Compound  Symmetry  Theory  Result  experimental value
Ni5 Sb1  No. 189  r²SCAN  mass per unit volume 9.71 g/cm^3; cohesive energy (E_coh) 4.33 eV/atom; Fermi-level density of states 0.862 per eV per atom  -
LiV3S4  P-3m1  r²SCAN  net magnetization 0.00 μ_B/atom  -
Fe3 Sb2 Ti2  No. 160  r2SCAN+rVV10  max. atomic moment 0.66 μ_B; spontaneous magnetization 0.00 T; E(lowest non-FM order) − E(FM) -84 meV per magnetic atom  -
BaGa2Te4  P4/nbm  r2SCAN+rVV10  net magnetization 0.00 μ_B/atom  -
In1 K1 Sc2 Se4  No. 10  HSE06  calculated energy gap 1.06 eV  -
Mg1 Mn1 O5 Sr2  No. 38  r2SCAN+U  max. atomic moment 2.49 μ_B; spontaneous magnetization 0.00 T; E(lowest non-FM order) − E(FM) -2.7 meV per magnetic atom  -
Br6 Na2 Pd1  No. 162  r2SCAN+rVV10  enthalpy of formation -0.85 eV/atom  -
perovskite CaMoO3  -  PBE  net magnetization 0.00 μ_B/atom  -
Bi1 Ce4 I1 O4  No. 123  r2SCAN+rVV10  enthalpy of formation -2.97 eV/atom  -
2H-SrCoO3  -  r²SCAN  max. atomic moment 0.77 μ_B; spontaneous magnetization 0.20 T; absolute value of the spin polarization at E_F 100 %; E(lowest non-FM order) − E(FM) 5 meV per magnetic atom  SrCoO3 (cubic perovskite, Pm-3m): ordered moment 2.5 μB (single crystal, for Co, high-pressure synthesis), saturation moment per atom 0.5 μB
Lu2 O9 Si3  No. 189  HSE06  calculated direct band gap 6.09 eV  -
C2H6OSe  No. 2  r2SCAN+D4  mass per unit volume 2.15 g/cm^3; ΔE vs. competing phases 244 meV per atom  -
B2 Eu1 Ir2  No. 70  PBE  shear modulus μ 62.2 GPa; Young's modulus (Y) 167 GPa  -
α-CoI2  No. 164  r2SCAN+rVV10  enthalpy of formation -0.24 eV/atom  formation enthalpy -85.8 kJ/mol (hexagonal, 298 K)
Au1 Li15 Lu16 O32  No. 8  HSE06  volume 11.9 Å³ per atom  -
Cs2Ag2Cl5  P4/mmm  r2SCAN+rVV10  calculated energy gap 0.00 eV  -